We ran SCAN on defect chalcopyrite CdIn2Te4 and found that its E_form is -0.43 eV/atom.
When Na2SiO3 (Cmc21) is calculated with r2SCAN0, the E_form is -2.59 eV/atom. As measured, it has a formation enthalpy of -1518.8 kJ/mol (298 K).
We ran BLYP on TiCl4 (P21/c) (remark: it relaxed far from the starting structure) and found that its E_form is -1.77 eV/atom.
When rock-salt LiF is calculated with r2SCAN0, the E_form is -3.25 eV/atom. When LiF (Fm-3m) is measured, the formation enthalpy is -617 kJ/mol (rock-salt, sum of Born-Haber cycle steps).
When Nd2Te3 (Pnma) is calculated with revPBE, the E_form is -1.46 eV/atom. Experiment gives Nd2Te3 (phase not stated) a formation enthalpy of -190 kcal/mol, or -1.65 eV/atom (298 K).
When NdFeO3 (Pnma) is calculated with LAK, the E_form is -2.82 eV/atom. Measurements on it find a formation enthalpy of -1360 kJ/mol (compiled experimental thermochemistry).
When Rh2O3 (R-3c) is calculated with BEEF-vdW, with its ensemble's spread, the E_form is -0.66 eV/atom. In the lab, Rh2O3 (phase not stated) shows a formation enthalpy of -383 kJ/mol (298 K).
When RbTbSe2 (R-3m) is calculated with B3LYP, the E_form is -2.02 eV/atom.
When tetragonal Na3SbS4 (P-421c) is calculated with vdW-DF2, the E_form is -0.89 eV/atom.
We ran HSEsol on colquiriite-type LiSrAlF6 and found that its E_form is -3.77 eV/atom.
When tolbachite (CuCl2) is calculated with vdW-DF3-opt2, the E_form is -0.68 eV/atom. In the lab, it shows a formation enthalpy of -220.1 kJ/mol (298 K).
We ran vdW-DF2 on HfRh3 (Pm-3m) and found that its E_form is -0.74 eV/atom.
We ran PET-MAD (a learned potential that was trained on r2SCAN), at its own relaxed structure and not DFT's on rock-salt MgS (Fm-3m) and found that its E_form is -1.68 eV/atom. Experiment gives MgS (Fm-3m) a formation enthalpy of -345.7 kJ/mol, or -1.791 eV/atom (niningerite, 298.15 K).
When PbTaSe2 (P-6m2) is calculated with r2SCAN+D3, the E_form is -0.77 eV/atom.
We ran optB88-vdW on Ti2Ga (P63/mmc) and found that its E_form is -0.40 eV/atom. As measured, it has a formation enthalpy of -117 kJ/mol (give or take 0.015, by high-temperature direct synthesis calorimetry).
When Na2O2 (P-62m) is calculated with r2SCANh, the E_form is -1.19 eV/atom. When it is measured, the formation enthalpy is -510.9 kJ/mol (298 K).
When Sr3Cu2Sc2O5S2 (I4/mmm) is calculated with r2SCANh, the E_form is -2.69 eV/atom.
When KTaO3 (Pm-3m) is calculated with MS2, the E_form is -2.71 eV/atom. When KTaO3 (Pm-3m) is measured, the formation enthalpy is -1408 kJ/mol (perovskite, powder, calorimetry).
We ran revPBE+D3 on hexagonal PtPb and found that its E_form is -0.13 eV/atom. When it is measured, the formation enthalpy is -69.39 kJ/mol (high-temperature direct synthesis calorimetry).
When Co2TiGa (Fm-3m) is calculated with RPBE, the E_form is -0.48 eV/atom. As measured, it has a formation enthalpy of -217 kJ/mol, or -0.562 eV per atom (give or take 0.027, at 298 K, by direct synthesis calorimetry).
When Ba2NiWO6 (Fm-3m) is calculated with vdW-DF2, the E_form is -2.65 eV/atom.
When braunite Mn7SiO12 is calculated with vdW-DF-cx, the E_form is -1.89 eV/atom. Experimentally, it has a formation enthalpy of -4260 kJ/mol (braunite, 298.15 K).
When rock-salt KH is calculated with vdW-DF-cx, the E_form is -0.27 eV/atom. In experiments on it, the formation enthalpy is -57.82 kJ/mol (B1, 298 K).
When BiSbTeSe2 (R3m) is calculated with r2SCAN0, the E_form is -0.29 eV/atom.
We ran vdW-DF2 on K3GdF6 (P21/c) and found that its E_form is -3.60 eV/atom.
When filled skutterudite LaFe4Sb12 is calculated with r2SCAN0, the E_form is -0.06 eV/atom.
When Fe2GeO4 (Fd-3m) is calculated with PBE+U, the E_form is -1.76 eV/atom.
When haydeeite (Cu3Mg(OH)6Cl2) is calculated with optB88-vdW, the E_form is -1.16 eV/atom.
When B33 HfPt is calculated with DFT-PBEsol, the E_form is -1.11 eV/atom. As measured, it has a formation enthalpy of -226 kJ/mol (experimental value quoted from Gachon et al.).
We ran revPBE+D3 on delafossite PdCrO2 and found that its E_form is -1.26 eV/atom.
When Ba(IO3)2·H2O (C2/c) is calculated with HSE06, corrected for spin-orbit coupling, the E_form is -1.00 eV/atom. In the lab, Ba(IO3)2·H2O (C2/c) shows a formation enthalpy of -1337 kJ/mol for Ba(IO3)2(H2O) (monoclinic, 298 K).
When CsNbB2O6 (Pmn21) is calculated with DFT-HSE06, the E_form is -2.62 eV/atom.